Simulation summary

Compound & Space group & System & Functional & Remark & Theoretical band-gap energy [eV] & lab value \\
\hline
monoclinic Ge$_{2}$Si$_{3}$ & Cm, monoclinic & pressure: 1 GPa & HSE06 & - & 1.1 & - \\
trigonal Lu$_{2}$ScTl$_{9}$ & P-3m1, trigonal & - & PBE & - & 0.0 & - \\
cubic LaTiO$_{3}$ & Pm-3m, cubic & +2.4% equibiaxial strain in (001) & r2SCAN & - & 0.0 & unstrained LaTiO3 (Pnma): band gap 0.1 eV (300 K, optical conductivity) \\
hexagonal SiC & P-6m2, hexagonal & under uniaxial strain of -2% in the [1-100] direction & GW (G0W0@PBEsol) & - & 2.6 & unstrained SiC (P63mc): band gap 3.33 eV (optical) \\
W$_{2}$MoS$_{3}$Se$_{3}$ & - & sheet, uniaxial strain of +2.4% in the sheet plane, transverse to the shortest primitive vector & r2SCAN & - & 1.5 & - \\
FeS2 & Pnnm & on the lattice of FeSe2 & HSE03 & - & 2.0 & - \\
alpha-LiAlO2 & R-3m & -1% uniaxial strain along [0001] & GW (G0W0@PBE) & - & 9.0 & - \\
NaAgH2O2 & Pma2 & +2.4% biaxial strain in the (010) plane & PBEsol & - & 1.3 & - \\
monoclinic ThHf$_{2}$O$_{6}$ & C2/c, monoclinic & cell parameters taken from ThTi$_{2}$O$_{6}$ & BLYP & - & 4.7 & - \\
hexagonal YSc & P-6m2, hexagonal & under uniaxial strain of +1.5% in the [0001] direction & PBEsol & - & 0.0 & - \\
trigonal Cd$_{2}$SSe & P3m1, trigonal & cell parameters taken from Hg$_{2}$SSe & PBEsol0 & - & 2.0 & - \\
1T-HfSe$_{2}$ & - & - & LDA+SOC & - & 0.0 & band gap 1.22 eV (CdI2-type layered hexagonal, single crystal, 300 K, optical absorption) \\
AuCrO2 & C2/m & - & PBEsol+U & - & 1.0 & - \\
trigonal ZrSSe & P3m1, trigonal & - & LDA (VWN) & - & 0.4 & ZrSSe (P-3m1): band gap 1.46 eV (single crystal, n-type, approximate) \\
trigonal CaGaAl$_{2}$As & P3m1, trigonal & under uniaxial strain of -2% in the [0001] direction & revTPSS & - & 0.0 & - \\
zinc-blende CdS & F-43m & - & LAK & - & 1.7 & band gap 2.42 eV (sphalerite, 298 K) \\
cubic SrTiO$_{3}$ & Pm-3m, cubic & pressure: 4.5 GPa & GW (G0W0@PBE) & - & 3.4 & SrTiO3 (cubic perovskite, Pm-3m) at ambient pressure: band gap 3.2 eV \\
CoVS$_{2}$Br$_{2}$ & - & sheet, +1.5% in-plane biaxial strain & LDA & - & 0.0 & - \\
cubic Ba$_{2}$AlTaO$_{6}$ & Fm-3m, cubic & relaxed from Fm-3m & HSE06@PBE & - & 5.5 & - \\
monoclinic Mg$_{2}$Cd$_{2}$Se$_{3}$Te & Cm, monoclinic & +2.4% equibiaxial strain in (001) & HSE06@PBE & - & 1.8 & - \\
monoclinic InGa$_{2}$N$_{3}$ & Cm, monoclinic & Cm ordered phase, 44% dissimilar pairs & HSE06@PBE & - & 1.7 & - \\
NiAs-type TiAs & P6$_{3}$/mmc, hexagonal & (0001) in-plane biaxial strain of +1.6%, no out-of-plane cell relaxation & PBE & - & 0.0 & - \\
orthorhombic Nb$_{2}$V$_{2}$CN$_{3}$ & Imm2, orthorhombic & under uniaxial strain of +1.5% in the [001] direction & PBE & - & 0.0 & - \\
hexagonal GdCo$_{5}$ & P6/mmm, hexagonal & - & SCAN & - & 0.0 & - \\
rhombohedral Ga$_{5}$PAs$_{4}$ & R3m, rhombohedral & -1% equibiaxial strain in (0001) & PBEsol & - & 0.5 & unstrained GaP0.2As0.8 (alloy, F-43m): band gap 1.65 eV (300 K, direct, electroreflectance) \\
HfZrSe$_{2}$Te$_{2}$ & - & sheet, +3% in-plane biaxial strain & MS2 & doubtful: the gap is so narrow that the bands may be crossed or inverted & 0.1 & - \\
rhombohedral BaSi$_{2}$ & R-3m, rhombohedral & cell parameters taken from CaSi$_{2}$ & LDA & - & 0.0 & unstrained BaSi2 (phase not stated): band gap 1.3 eV (indirect, approximate) \\
trigonal Si$_{5}$Ge$_{7}$ & P3, trigonal & - & LDA & doubtful: the gap is so narrow that the bands may be crossed or inverted & 0.1 & - \\
DyCo2SnGe & I4mm & - & PBE & - & 0.0 & - \\
MgZnO2 & P-6m2 & - & GW (G0W0@PBE) & - & 3.0 & MgZnO2 (alloy, P63mc): band gap 4.5 eV (film) \\
t-HfO$_{2}$ & - & +0.75% equibiaxial strain in (001) & HSE06@PBE & - & 6.4 & unstrained HfO2 (P21/c): band gap 5.9 eV \\
rhombohedral In$_{3}$AlP$_{2}$Sb$_{2}$ & R3m, rhombohedral & under uniaxial strain of +1% in the [11-20] direction & HSE06 & doubtful: the step to a band edge, which was taken from another method's bands, may not hold here & 0.0 & - \\